Calculated properties

Zr<sub>5</sub>HfN<sub>6</sub> (C2/m, monoclinic) / DFT (r2SCAN) / atomic volume 12.0 Å^3/atom
Pr4Mg5Ge6 (Cmc21) / DFT (r2SCAN) / atomic volume 23.9 Å^3/atom
Fe<sub>2</sub>Ta (P6<sub>3</sub>/mmc, hexagonal) / DFT (r2SCAN) / atomic volume 13.5 Å^3/atom
TiBa<sub>2</sub>O<sub>4</sub> (I4/mmm, tetragonal) / DFT (r2SCAN) / atomic volume 15.3 Å^3/atom; vs observed: TiBa2O4 (P21/c): volume = 17.61 Å³/atom (diffraction)
half-Heusler PdScSb / r2SCAN+rVV10 / atomic volume 21.0 Å^3/atom
Ra<sub>2</sub>HBr<sub>2</sub>F (P4/nmm, tetragonal) / DFT (r2SCAN) / atomic volume 27.7 Å^3/atom
TaBa<sub>2</sub>O<sub>4</sub> (I4/mmm, tetragonal) / DFT (r2SCAN) / atomic volume 16.0 Å^3/atom
AgLi<sub>2</sub>Sb (F-43m, cubic) / r2SCAN+rVV10 / atomic volume 17.8 Å^3/atom; vs observed: volume = 17.83 Å³/atom (diffraction)
Ra2Ag2O5 (Pna21) / r2SCAN+U+rVV10 / atomic volume 18.7 Å^3/atom
Cd<sub>2</sub>HgSeS<sub>2</sub> (Cmc2<sub>1</sub>, orthorhombic) / r2SCAN+rVV10 / atomic volume 26.3 Å^3/atom
ErIrIn (P-62m) / DFT (r2SCAN) / atomic volume 20.8 Å^3/atom
TiBa<sub>2</sub>S<sub>4</sub> (Pnma, orthorhombic) / r2SCAN+rVV10 / atomic volume 27.2 Å^3/atom; vs observed: volume = 27.27 Å³/atom (diffraction)
Al<sub>2</sub>SrO<sub>4</sub> (C2, monoclinic) / DFT (r2SCAN) / atomic volume 13.8 Å^3/atom; vs observed: Al2SrO4 (P21): volume = 13.71 Å³/atom (diffraction)
BiPtPr (F-43m, cubic) / DFT (r2SCAN) / atomic volume 27.1 Å^3/atom
Ni<sub>3</sub>CrSb<sub>4</sub> (P-3m1, trigonal) / DFT (r2SCAN) / atomic volume 18.1 Å^3/atom
VY<sub>3</sub>O<sub>6</sub> (Cmc2<sub>1</sub>, orthorhombic) / hybrid DFT (HSE06) / atomic volume 13.3 Å^3/atom